Calculated properties

Crystal; Symmetry; Case; Functional; Remark; Result; expt.
S; Pnnm; -; HSE12; -; theoretical minimum direct band gap 3.751 eV; -
CsCl-type LaIn; Pm-3m; -; vdW-DF3-opt2; -; "N(E) within ~0.2 eV of EF 0.584 states/eV per atom; average vF 3.286 10⁵ m/s"; -
CSe; P213; -; HSE06+BSE; -; "binding energy of the first direct exciton 2.271 eV; lowest optically allowed excitonic transition energy 2.038 eV"; -
rhombohedral C6H18B3Cl6N3Pb3; R3c; -; SevenNet-0+D3(BJ) (machine-learned potential); -; lowest optical-branch frequency at the BZ center (negative for an imaginary mode) 29.33 cm⁻¹; -
tetragonal BaWO4; I41/amd; -; PBEsol; -; incompressibility 58 GPa; BaWO4 (scheelite, I41/a): bulk modulus 52 GPa (300 K, powder x-ray diffraction under pressure)
MgMoO4; I41/a; -; r2SCAN; -; "elastic stiffness constant C11 196.9 GPa; elastic stiffness constant C12 89.58 GPa; elastic stiffness constant C13 79.32 GPa; elastic stiffness constant C33 116.2 GPa; elastic stiffness constant C44 14.02 GPa"; -
rhombohedral ScInO3; R-3; -; PBEsol; -; average electron effective mass 0.44 mₑ; -
tetragonal Al4SnSiTe2; I-4; +2% biaxial strain in the (001) plane; r2SCAN; -; "strain energy 5.598 meV per atom; mean in-plane stress σ∥ (positive = tensile) 1.554 GPa"; -
monoclinic C2N4O4Se3; C2/c; -; r²SCAN+D3(BJ); -; "density ρ 3.051 g/cm^3; average nearest-neighbour interatomic distance 1.442 Å; a-axis length 13.98 Å; cell length b 8.681 Å; c lattice constant 8.623 Å; β (conventional cell) 127.6 deg"; -
monoclinic PbMgSn2SeS3; Cm; on the lattice of PbCdSn2SeS3; LDA; -; hole conductivity effective mass (directional harmonic mean) 0.177 mₑ; -
PtNi7; P-6m2; +2.4% biaxial strain in the (0001) plane, other dimensions held; r2SCAN; doubtful; strain energy 18.32 meV per atom; -
cubic Rb2AgLuF6; Fm-3m; -; HSE06; -; volume 19.1 Å³/atom; -
C22H8NiO6S12; P21/c; -; r²SCAN+D3(BJ); -; "distance from carbon to the closest atom in its first coordination shell 1.080 Å; longest C–neighbour distance in the first coordination sphere 1.460 Å"; -
HfBi2; Pnma; -; TPSS; -; N(E) within ~0.4 eV of EF 0.336 states/eV per atom; -
monoclinic Mg2Ge2P3As; C2; -; GLLB-SC; -; average electron effective mass 0.42 mₑ; -
orthorhombic RuCu2Al4; Cmmm; -; MS2; -; N(E) within ~0.2 eV of EF 0.278 states/eV per atom; -
rhombohedral RbCN; R3m; on the lattice of KCN; r2SCAN; -; hole conductivity effective mass (directional harmonic mean) 2.142 mₑ; -
tetragonal HfCr3N2; P4mm; -; PET-OMat-S (machine-learned potential); without LO-TO splitting; highest phonon wavenumber at q = 0 (without LO–TO splitting) 688 cm⁻¹; -
CoGaGe; Pnma; -2.25% biaxial strain in the (001) plane; LDA; -; theoretical energy band gap 0.00 eV; -
NbMn2S6; C2/m; -; LDA; -; "N(E) within ~0.2 eV of EF 0.519 states/eV per atom; degree of spin polarisation around EF -57.89 %; largest local magnetic moment (spin contribution) 2.503 μB"; -
trigonal InAl3P3As; P3m1; -; r2SCAN; -; incompressibility 81 GPa; -
CsCl-type MnRh; -; -; PBEsol; -; theoretical energy band gap 0.00 eV; -
orthorhombic Sr4AgCu3; Pmm2; -0.5% uniaxial strain along [100]; PBEsol; -; volume 27.9 Å³/atom; -
Rb2LiAgBr2Cl2; Pmm2; -; PET-OMat-S (machine-learned potential); -; ΔHf -1.56 eV/atom; -